DFT results

Compound  Space group  System  experiment  Method  Remark  Result
Al4GeO8  C2/m  uniaxial strain ∥ [100]: -1%  -  DFT (r2SCAN)  -  strain energy per atom 0.561 meV per atom; uniaxial stress (+ tensile, − compressive) -1.773 GPa
MgZnS2  R3m  -3% biaxial strain parallel to (0001)  -  AM05  -  cell volume per atom 20 A^3/atom
Zr2CoSi2  C2/m  +1.6% uniaxial strain along [010]  -  hybrid DFT (HSE06)  -  density of states N(E) averaged over approximately EF ± 0.2 eV 0.446 states/eV per atom; strain energy per atom 2.522 meV per atom; uniaxial stress (+ tensile, − compressive) 3.391 GPa
Cs2KRbAu2P2  Pm  -  -  HISS+SOC  -  lowest zone-center optical phonon frequency (negative if imaginary) 29.26 cm^-1
CuGaCl4  I-4  -  -  DFT (PBEsol)  -  elastic stiffness coefficient c33 21.41 GPa; elastic stiffness coefficient c44 10.49 GPa; isotropic Poisson ratio (VRH) 0.186; polycrystalline longitudinal sound velocity 2.336 km s⁻¹; vt (polycrystal) 1.450 km s⁻¹; Debye temperature from elastic constants 162.9 K
Sr2SnSe3  P-3m1  -  -  DFT (PBEsol)  -  Debye temperature from elastic constants 252.8 K
TiMn2O6  P-31m  -  -  r2SCAN+rVV10  not the ground state  formation energy per atom -2.5 eV atom⁻¹
CrMoSi3C5  R3m  -  -  DFT (LDA)  -  density of states N(E) averaged over approximately EF ± 0.2 eV 0.226 states/eV per atom; near-EF spin polarization 23.73 %; largest on-site spin moment 1.890 Bohr magnetons
RaGa2Br6  R3  -  -  rVV10  -  me* 1.17 m_0
LiLaYC3O9F  P3m1  -  -  DFT (r2SCAN)  -  one-third of the trace of the high-frequency dielectric tensor 3.014; n∞ (orientational average) 1.736; birefringence (ne − no) -0.178
CaCuPtSi2  I-4m2  -  -  hybrid DFT (HSE06)  -  elastic stiffness coefficient c33 203.6 GPa; elastic stiffness coefficient c44 63.05 GPa; isotropic Poisson ratio (VRH) 0.298; polycrystalline longitudinal sound velocity 5.155 km s⁻¹; vt (polycrystal) 2.767 km s⁻¹; Debye temperature from elastic constants 358.7 K
TiMoWAl  P4mm  -  -  PET-OMat-S (machine-learned potential)  -  lowest zone-center optical phonon frequency (negative if imaginary) 170.9 cm^-1
CsAcSe2  P63/mmc  -  -  DFT (r2SCAN)  -  lowest zone-center optical phonon frequency (negative if imaginary) 25.42 cm^-1; one-third of the trace of the high-frequency dielectric tensor 4.465; n∞ (orientational average) 2.113; birefringence (ne − no) -0.154
Hf3S3Se2Te  P3m1  -  -  LDA (VWN)  -  density of states N(E) averaged over approximately EF ± 0.2 eV 0.180 states/eV per atom
full-Heusler Co2FeAl  -  -2% biaxial strain parallel to (001)  -  hybrid DFT (HSE06)  -  cell volume per atom 11 A^3/atom
Hg3Zn2Te5  I-4m2  -  -  PET-OMAD-S+D3(BJ) (machine-learned potential)  -  cell volume per atom 31 A^3/atom
W2ZnO4  Fd-3m  -2.25% biaxial strain parallel to (111)  -  DFT (r2SCAN)  -  a-axis length 8.520 Å; theoretical density 10.71 g/cm3; average nearest-neighbour interatomic distance 1.936 Å; distance from tungsten to the closest atom in its first coordination shell 2.109 Å; d_max from W to its first coordination shell 2.123 Å; ε⊥ (normal to the (111) plane) 4.242 %
γ-TeO2  -  uniaxial strain ∥ [100]: -3.6%  unstrained TeO2 (alpha-TeO2 (paratellurite), P41212): smallest direct gap 3.79 eV (powder, diffuse reflectance spectroscopy)  PBEsol+D3  -  calculated lowest direct band-gap energy E_dir 3.041 eV
AuRhCuZn  F-43m  -  -  WC  -  cell volume per atom 14 A^3/atom
AgAlO2  P63/mmc  -  AgAlO2 (β, cristobalite type): band gap 2.95 eV  LAK  -  calculated E_gap 2.1 eV
HfZr3CN3  Pmm2  -  -  DFT (PBEsol)  -  lowest zone-center optical phonon frequency (negative if imaginary) 137.5 cm^-1; electron-phonon coupling parameter 0.555; electronic mean free path at T = 300 K 7.172 nm
NbW2S4Te2  Cm  P = 4.5 GPa  -  HSE06+D3(BJ)  -  cell volume per atom 18 A^3/atom
ScTi2N3  P-3m1  with the lattice vectors of ScHf2N3  -  DFT (r2SCAN)  -  average nearest-neighbour interatomic distance 2.243 Å; average distance from the Ti site to its 6 nearest neighbors 2.233 Å
Sc2C  P63mc  -  -  r2SCAN+D3(BJ)  -  formation energy per atom -0.6 eV atom⁻¹
Cs2AuCl  Fm-3m  -  -  DFT (PBEsol)  -  Hill-averaged shear modulus GH 9.51 GPa; Hill-averaged Young's modulus 23.80 GPa; elastic stiffness coefficient c11 30.71 GPa; elastic stiffness coefficient c12 8.50 GPa; elastic stiffness coefficient c44 8.58 GPa
CaSe2  I4/mcm  -  -  DFT (PBEsol)  -  lowest zone-center optical phonon frequency (negative if imaginary) 29.56 cm^-1; directionally averaged lattice thermal conductivity κL at 300 K 2.682 W/m-K; in-plane (⊥ c) lattice thermal conductivity at 300 K 2.886 W/m-K; κL along the c axis at 300 K 2.274 W/m-K; κl,avg (300 K, no isotope scattering) 2.725 W/m-K
AlBN2  Pmn21  -1% biaxial strain in the (001) plane  -  DD-PBE0  -  calculated lowest direct band-gap energy E_dir 6.582 eV
Ga3AlPSb3  Pmm2  -  -  hybrid DFT (HSE06)  -  lowest zone-center optical phonon frequency (negative if imaginary) 54.66 cm^-1
CdZn3Te2S2  Amm2  -  -  rev-vdW-DF2  -  me* 0.08 m_0
NaLiTe  P4/nmm  -  -  rSCAN  -  formation energy per atom -1.2 eV atom⁻¹
Ru5Al  P-6m2  -  -  DFT (r2SCAN)  -  ab-plane electron-phonon resistivity at 300 K 9.948 uOhm cm; phonon resistivity ρph parallel to c at T = 300 K 38.70 uOhm cm; electron-phonon coupling parameter 0.384; electronic mean free path at T = 300 K 6.635 nm
SnHgSe2  R3m  -  -  hybrid DFT (HSE06)  -  calculated E_gap 0.0 eV